Computed values

formula, space group, functional, remark, result, observed
YbPdSb, Pnma, DFT-r2SCAN, -, density 10.07 g cm⁻³; energy relative to competing phases -99 meV atom⁻¹; atomisation energy per atom 3.96 eV/atom; electronic density of states at the Fermi level N(E_F) 0.91 per eV per atom, -
ThIr5, P6/mmm, r2SCAN+rVV10, -, density 18.92 g cm⁻³; energy relative to competing phases 40 meV atom⁻¹; atomisation energy per atom 7.84 eV/atom; electronic density of states at the Fermi level N(E_F) 0.99 per eV per atom, -
rhombohedral GdLiOSe, #166, DFT-r2SCAN, -, density 6.11 g cm⁻³; energy relative to competing phases 20 meV atom⁻¹; atomisation energy per atom 5.34 eV/atom, -
KPbBiF6, Imm2, DFT-r2SCAN, -, E_f -2.70 eV/atom, -
Gd3Y2Pt2Pb, I-42m, DFT-r2SCAN, -, calculated band gap 0.00 eV, -
rhombohedral GaSm₆Tl₇Se₁₄, #148, r2SCAN+rVV10, -, E_f -1.42 eV/atom, -
"crystal of GaAs grown at anion share 0.56 and a temperature of 900 °C, with beryllium doping of 10^18.5 per cm³", -, VASP (PBEsol with hybrid band edges), -, log₁₀ of the valence-band hole concentration in cm⁻³ 18.50; acceptor ionization energy E_A 0.0202 eV; common logarithm of the solubility per cubic centimeter 20.31; dopant chemical potential relative to saturation -0.823 eV, -
tetragonal AlRh₂H₂(103) slab, #139, DFT-PBE, -, work function Φ 4.97 eV, -
Ir(111)-supported Cu₃Pd at 150 °C under a pressure of 100 Pa, -, our DFT code (PBE), counted from water less hydrogen, ΔE_O 0.67 eV, -
cubic TlMn₃C, #221, DFT-r2SCAN, -, calculated band gap 0.00 eV, -
rhombohedral AuCsF₆, #166, DFT-r2SCAN, -, E_f -1.70 eV/atom, -
tetragonal Al₂SrS₄, #82, DFT-r2SCAN, -, V/N 24.4 A^3/atom, -
W5Al2C4, R3m, DFT-r2SCAN, -, E_f -0.08 eV/atom, -
"Si: silicon with 1 As, 1 F and 2 H added, and 2 Si removed, structure 2be13a", -, our DFT code (PBEsol), -, energy referenced to the starting point -1.46 eV, -
SrOsO5, P4/nmm, r2SCAN+rVV10, -, V/N 14.9 A^3/atom, -
rhombohedral Nb₂CuLiS₄, #166, DFT-r2SCAN, -, weighted surface energy of the Wulff shape 0.92 J/m2; surface area fraction of the dominant form on the equilibrium crystal shape 47 %; flatness of the Wulff construction 1.74; energy of formation of a 5 nm nanocrystal -1.055 eV/atom, -
Li2ZnHfO4, P2/c, DFT-r2SCAN, -, calculated band gap 4.90 eV, -
tetragonal AgMgBaNa, #129, DFT-r2SCAN, -, V/N 33.7 A^3/atom, -
orthorhombic ZnRa₂As₂, #72, r2SCAN+rVV10, -, density 6.85 g cm⁻³; energy relative to competing phases -56 meV atom⁻¹; atomisation energy per atom 3.28 eV/atom, -
1T-TaSe2, P-3m1, r2SCAN+rVV10, -, density 8.48 g cm⁻³; atomisation energy per atom 5.49 eV/atom; electronic density of states at the Fermi level N(E_F) 0.53 per eV per atom, density = 8.569 g/cm³ (1T)
GdRu2SiC, Cmcm, DFT-r2SCAN, -, V/N 15.1 A^3/atom, "volume = 15.17 Å³/atom (293 K, diffraction)"
"crystal of WSe₂ grown at anion share 0.6 and a temperature of 1100 °C, with niobium doping of 10^20.54 per cm³", -, HSE06 with PBEsol spin-orbit shift, -, acceptor ionization energy E_A 0.139 eV, -
tetragonal Rh₂NdSb₂, #129, DFT-r2SCAN, 4f moments left out; the magnetic order is undecided, largest atom-resolved magnetic moment 0.36 Bohr magnetons; spontaneous magnetization 0.04 T; abs(P(E_F)) 3 %; energetic preference for ferromagnetism over the lowest-lying alternative ordering 0.0 meV per magnetic atom, -
orthorhombic AlGa₄As₅, #36, DD-RSH-CAM with spin-orbit coupling, -, calculated DD-RSH-CAM E_g(min. direct) − E_g(fundamental) 0.00 eV, -